First-principles data

crystal  space group  case  functional  remark  result  experiment
cubic perovskite rubidium magnesium fluoride  -  -  PBE  -  static dielectric constant κ 7  -
molybdenum monocarbide  P3m1  -  r2SCAN  -  density of states within about 0.4 eV of the Fermi energy 0.429 states/eV per atom  -
TaBiC$_{2}$  R3m  -  MACE-MPA-0+D3(BJ) (machine-learned potential)  doubtful: it relaxed to a cell whose proportions differ from the given one's by over 8%  lowest zone-center optical phonon frequency (negative if imaginary) 45.25 cm^-1  -
hafnium dioxide  Pbcn  -  PBE  doubtful  direction-averaged hole mass m$_{h}$ (harmonic mean) 2.700 mₑ  -
W$_{2}$SSe$_{3}$  P$\bar{3}$m1  P$\bar{3}$m1 configuration, 5% heteroatomic pairs  HSE06@PBE  -  calculated band gap E$_{g}$ 1.0 eV  -
wurtzite AlAs  P63mc  +3.6% biaxial strain in the (10-10) plane  r2SCAN  -  ΔE vs. the undeformed cell 28.02 meV atom⁻¹; avg. in-plane stress (+ = tension) 5.215 GPa  -
CaHBO$_{3}$  P2$_{1}$/c  biaxially strained by -1% in the (001) plane  PBE  -  mean atomic volume 11 A^3/atom  unstrained CaHBO3 (P21/c): volume = 10.61 Å³/atom (diffraction)
defect chalcopyrite zinc gallium selenide  -  -  PET-OMAD-S (machine-learned potential)  -  E$_{form}$ -0.6 eV atom⁻¹  -
Ca$_{2}$AsF  R$\bar{3}$m  -  PBE  -  E$_{form}$ -2.0 eV atom⁻¹  -
IrCrLiO$_{4}$  P4$_{3}$22  -  r2SCAN  -  net magnetic moment μ 0.0 μ_B/atom  -
GeSi$_{2}$  C2/m  +3% strain applied along the [100] axis  r2SCAN  -  direction-averaged hole mass m$_{h}$ (harmonic mean) 0.188 mₑ  -
Na$_{2}$K$_{2}$PBr  P4mm  -  MS2  doubtful: it includes the strain energy of another functional's geometry  E$_{form}$ -0.8 eV atom⁻¹  -
Nb$_{2}$LiNaO$_{6}$  R3  -  RPBE  -  calculated smallest valence-to-conduction band gap at the same k-point 3.246 eV  -
silver ferrite  R$\bar{3}$m  +1.5% strain applied along the [1$\bar{1}$00] axis  PBEsol  -  mean atomic volume 11 A^3/atom  unstrained AgFeO2 (R-3m): volume = 12.39 Å³/atom (diffraction)
CdPbSSe  R3m  -  PBEsol  -  effective mass of electrons 0.21 mₑ  -
AlGa$_{2}$As$_{3}$  P3m1  -  WC  -  direction-averaged hole mass m$_{h}$ (harmonic mean) 0.106 mₑ  -